Calculated properties

tetradymite-type Sb2SeTe2, +1.6% biaxial strain in the (0001) plane by PBE+D3(BJ) => lowest optical phonon at the zone centre (negative if imaginary) 49.14 cm⁻¹
chalcopyrite As2BeSn, +1% uniaxial strain along [110] by PET-OMAD-S+D3(BJ) (machine-learned potential) => lowest optical phonon at the zone centre (negative if imaginary) 70.21 cm⁻¹
anatase-type O2Sn by PBEsol => density 6.050 g/cm³, mean distance to the nearest neighbour 2.065 Å, lattice constant a 4.015 Å, lattice constant c 10.27 Å, mean distance from the Sn site to its 5 nearest neighbours 2.068 Å; vs measured: O2Sn (P42/mnm): density 6.95 g/cm³ (298 K)
Pb4SSe3 (P4/mmm) by r²SCAN => calculated smallest direct gap 0.461 eV
TiAu2 (I4/mmm), +1.6% biaxial strain in the (001) plane by PBEsol (remark: doubtful) => shortest distance from Ti to its first shell of neighbours 2.792 Å, longest distance from Ti to its first shell of neighbours 2.817 Å
CoNi3 (R-3m, rhombohedral) by WC => magnetic moment 0.9 μB per atom; vs measured: Co0.25Ni0.75 (alloy, Fm-3m): saturation moment per atom 0.89 μB
ordered Hf0.5Ti0.5O2 (P-4m2, tetragonal) by PBEsol => lattice constant a 3.477 Å, lattice constant c 5.118 Å, density 7.792 g/cm³, mean distance to the nearest neighbour 1.987 Å; vs measured: Hf0.5Ti0.5O2 (Pbcn): density 7.21 g/cm³
β-Ta (P4_2/mnm, tetragonal), -3% uniaxial strain along [001], other dimensions held by PBEsol => calculated band gap 0.0 eV; vs measured: unstrained Ta (Im-3m): band gap 0 eV (a metal, no gap)
AgCo (P-6m2, hexagonal), -2.4% uniaxial strain along [11-20] by LDA => lattice constant a 2.651 Å, lattice constant c 4.410 Å, density 10.52 g/cm³, mean distance to the nearest neighbour 2.578 Å, shortest distance from Co to its first shell of neighbours 2.578 Å, longest distance from Co to its first shell of neighbours 2.682 Å
NbBSn2 (R3m) by PET-OMat-S (machine-learned potential) => elastic constant C11 141.0 GPa, elastic constant C12 61.47 GPa, elastic constant C13 41.11 GPa, elastic constant C33 72.85 GPa, elastic constant C44 -6.46 GPa
Ta2TiC3 (P-3m1), -3.6% uniaxial strain along [0001] by CHGNet 0.3.0 (machine-learned potential) => volume 11 Å³ per atom
BiMg14Si (Amm2, orthorhombic) by r²SCAN => calculated band gap 0.0 eV
ordered Hf0.75Ti0.25O2 (P2/m, monoclinic), at 3 GPa by PBE => calculated smallest direct gap 2.398 eV
HfZr2SiO8 (Pmm2) by mBJ => calculated smallest direct gap 3.045 eV
AgCl2Li (Pmn2_1, orthorhombic) by PBE => bulk modulus 24 GPa
ordered Ga0.5Al0.5 (R-3m, rhombohedral), +4.5% shear strain between [1-100] and [0001] by PBE => density of states within about 0.2 eV of the Fermi level 0.410 states/eV per atom, mean Fermi velocity 14.22 10⁵ m/s, energy relative to the unstrained cell 0.733 meV/atom, shear stress 0.052 GPa
CuO6Sn2Zn (Cm, monoclinic) by PET-OMat-S (machine-learned potential) => volume 14 Å³ per atom
K2O7Pb2Si2 (P-3, trigonal) by PBE => volume 17 Å³ per atom
PbSiP2 (P3m1), at 4 GPa by r2SCAN+rVV10 (remark: doubtful: the gap is so narrow that the bands may be crossed or inverted) => calculated band gap 0.1 eV
Cl10CoCs6Zn (I-42m, tetragonal), at 3 GPa by PBEsol => change in volume -13.59 %
Ag2Al3Co2In3 (Pm, monoclinic), -4.5% biaxial strain in the (001) plane by PBEsol => lattice constant a 5.043 Å, lattice constant b 3.986 Å, lattice constant c 8.414 Å, density 7.455 g/cm³, mean distance to the nearest neighbour 2.482 Å, shortest distance from Al to its first shell of neighbours 2.372 Å
CdSbSnBr (Pmmn), +0.75% uniaxial strain along [010] by SevenNet-l3i5 (machine-learned potential) => energy relative to the unstrained cell 0.133 meV/atom, uniaxial stress, positive in tension 0.187 GPa
InO3Sc (R3c, rhombohedral) by HSE03 => calculated smallest direct gap 3.971 eV
ordered EuCd0.5Zn0.5 (P4/mmm, tetragonal) by LDA (VWN) => largest spin moment on one atom 6.746 μB
BiSSbTe2, sheet by GLLB-SC => calculated smallest direct gap 1.644 eV
GePbPt4 (P-6m2, hexagonal) by PET-MAD-S 1.6 (machine-learned potential) (remark: without LO-TO splitting) => highest zone-center phonon 188 cm⁻¹
Cu3GaIn2O6 (P-3m1, trigonal) by MACE-MPA-0 (machine-learned potential) => lowest optical phonon at the zone centre (negative if imaginary) 31.86 cm⁻¹
ordered HgCl0.5I0.5 (I4mm, tetragonal), +2% uniaxial strain along [110] by r2SCAN+D3(BJ) => lowest optical phonon at the zone centre (negative if imaginary) 31.91 cm⁻¹
Al5Co2Ni3 (Cmmm, orthorhombic) by EAM (force field) (remark: without LO-TO splitting) => highest zone-center phonon 337 cm⁻¹
ordered Ge0.25Si0.75 (P-4m2, tetragonal) by revPBE => volume 22 Å³ per atom
Ba2O6TiZr (Fm-3m, cubic) by LDA => calculated band gap 2.2 eV; vs measured: Ba2O6TiZr (alloy, Pm-3m): band gap 3.3 eV (diffuse reflectance)
GeO7Sc2Si (Cm, monoclinic) by PBE => mean distance from the Ge site to its 4 nearest neighbours 1.763 Å